Computed values

| crystal | space group | system | measured | method | volume [Å³/atom] |
|---|---|---|---|---|---|
| CsMgF₃ (cesium magnesium fluoride) | Pm3̄m, cubic | - | - | PET-OMat-S+D3(BJ) (machine-learned potential) | 15 |
| Pb₄AsTe₂Br | P1̄, triclinic | C2/m order | - | DFT-LDA | 30 |
| KMo₂AgC₂ | P6̄m2, hexagonal | +0.75% uniaxial strain along [0001] | - | DFT (PBE) | 16 |
| Te (tellurium) | Pm3̄m, cubic | +2% biaxial strain in the (001) plane | unstrained Te (P3121): volume 33.94 Å³/atom (diffraction) | DFT (PBE) | 34 |
| ScB5P6 | Amm2 | - | - | GFN1-xTB (tight binding) | 15 |
| NaReS₄ | I4₁/amd, tetragonal | - | - | DFT (PBE) | 29 |
| CsCaHfNbO₆ | F4̄3m, cubic | - | - | DFT (PBEsol) | 14 |
| IrNiSi2 | Pmn21 | - | - | PET-OMat-S (machine-learned potential) | 14 |
| InGa3Al2Sb6 | Cm | - | - | r2SCAN meta-GGA | 30 |
| TaWSe3Te | P3m1 | -1% uniaxial strain along [1-100] | - | rev-vdW-DF2 | 22 |
| AuAlSSe | Cc, monoclinic | - | - | DFT (PBEsol) | 22 |
| TaNbW₂O₈ | Cmm2, orthorhombic | -2% biaxial strain in the (010) plane | - | r2SCAN meta-GGA | 11 |
| Cd2TiSnO6 | R3 | - | - | DFT (PBEsol) | 12 |
| Hg2TeS | P4/mmm | - | - | PET-OMAD-S (machine-learned potential) | 24 |
| Mn2PAs | Pmc21 | -0.75% biaxial strain in the (001) plane | - | DFT (PBE) | 13 |
| MgCd₂ZnTe₄ | Pm, monoclinic | at 3 GPa | - | DFT (PBEsol) | 30 |